manganese difluoride (MnF<sub>2</sub>) (Pbcn, orthorhombic)
functional: r2SCAN+U
computed energy band gap: 3.71 eV
experiment: MnF2 (rutile, P42/mnm): band gap 9.0 eV

RaGeSi5N8 (Pmn21), B on Si's site
functional: derived from HSE06, and from the study of a defect (r2SCAN, against HSE06's band edges)
depth of the dopant acceptor level from the nearest band edge: 1.71 eV

TiGe<sub>2</sub>O<sub>6</sub>(110) slab (Pbcn, orthorhombic)
functional: r2SCAN
surface formation energy: 1.13 J/m2

RaAg2GeS4 (Ama2)
functional: r2SCAN+rVV10
heat of formation: -0.89 eV atom⁻¹

ordered Ge<sub>0.5</sub>Si<sub>0.5</sub> (P-3m1, trigonal)
functional: r2SCAN
ρ: 3.91 g/cm3
decomposition energy (negative if stable): 27 meV atom⁻¹
atomisation energy per atom: 4.25 eV atom⁻¹

SnTe<sub>3</sub>(10-14) slab (R-3m, rhombohedral)
functional: r2SCAN
surface formation energy: 0.11 J/m2

Ti<sub>2</sub>Ni<sub>7</sub> (P-31m, trigonal)
functional: r2SCAN
average energy of a set of vacancies: 1.44 eV

MgAs2O6 (C2/c), (11-1) surface
functional: r2SCAN
surface formation energy: 0.73 J/m2

Cr23RuO72 (Pm)
functional: HSE06
computed energy gap including spin-orbit interaction: 2.12 eV

Zr<sub>3</sub>Co<sub>5</sub>Si (P-3m1, trigonal)
functional: r2SCAN
bulk modulus B<sub>0</sub>: 174 GPa

LaHf<sub>2</sub>N<sub>3</sub> (Immm, orthorhombic)
functional: PBEsol
modulus of rigidity: 110 GPa
Young's modulus: 279 GPa

Co<sub>3</sub>PtCu<sub>2</sub>(0001) slab (P-3m1, trigonal), slab: large
functional: r2SCAN
C adsorption energy (r2SCAN): 3.96 eV
CH<sub>3</sub> adsorption energy using the regularized-restored SCAN (r²SCAN) functional: 0.83 eV
E<sub>ads</sub>(C) − E<sub>ads</sub>(CH<sub>3</sub>) (r²SCAN): 3.13 eV

Sc<sub>5</sub>ZrN<sub>4</sub>(101) slab (P2/m, monoclinic)
functional: r2SCAN+rVV10
surface formation energy: 1.61 J/m2

Mg<sub>32</sub>TeSe<sub>25</sub>S<sub>6</sub> (R3m, rhombohedral)
functional: a search for hops corrected in HSE06 (with a learned potential, which alone relaxed some or all structures)
activation energy for magnesium migration by the vacancy mechanism along the most favourable path, calculated with HSE06: 0.88 eV

TiVSb4 (P4/mcc), (211) surface
functional: r2SCAN
workfunction: 4.35 eV

PbSb2O6-type strontium metaantimonate (P-31m, trigonal)
functional: G0W0 with spin-orbit coupling
computed energy band gap: 5.68 eV
experiment: band gap 5.0 eV (powder, optical)